First-principles data

PBE+D3(BJ) gives beta-GaS in P63/mmc a V/N of 21.8 Å3/atom. As measured, GaS (P63/mmc) has a volume of 21.57 Å³/atom (diffraction).
MACE-MPA-0 (machine-learned potential) gives LuGaAl6O12 in R3 a V/N of 9.4 Å3/atom.
DFT-PBE predicts that SSeSi in I212121 has a V/N of 25.4 Å3/atom.
DFT-PBE gives WMoSi4 in C2/m a V/N of 13.6 Å3/atom.
MACE-MPA-0 (machine-learned potential) gives LiMnS2 in R-3m (remark: not the ground state) a V/N of 16.0 Å3/atom.
RPBE predicts that Bi3Li4Mg in I4/mmm has a V/N of 24.0 Å3/atom.
DFT-PBE gives CdHg3Te4 in P-43m a V/N of 36.7 Å3/atom.
DFT-PBEsol gives Ge2NiTi in Pmn21 a V/N of 14.3 Å3/atom.
PET-MAD-S 1.6 (machine-learned potential) predicts that GeMoSi5W2 in Fmm2 has a V/N of 13.6 Å3/atom.
DFT-PBEsol predicts that Li2O in Fm-3m has a V/N of 8.0 Å3/atom. Experiment gives it a volume of 8.19 Å³/atom (diffraction).
MACE-MPA-0 (machine-learned potential) gives SiO2 in Cc a V/N of 15.8 Å3/atom. When it is measured, the volume is 14.74 Å³/atom (diffraction).
DFT-PBE gives Al2As2GaSb in P3m1 a V/N of 25.8 Å3/atom.
r2SCAN+rVV10 gives Mg3ICl5 in P31m a V/N of 24.8 Å3/atom.
SevenNet-0 (machine-learned potential) predicts that Al3AsGa5N3Sb4 in P3m1 has a V/N of 21.2 Å3/atom.
PET-OMat-S (machine-learned potential) predicts that Be2SSe3Te2Zn4 in Cm has a V/N of 22.8 Å3/atom.
DFT-PBEsol predicts that cuprite (Cu2O) has a V/N of 12.6 Å3/atom. Measurements on it find a volume of 12.96 Å³/atom (diffraction).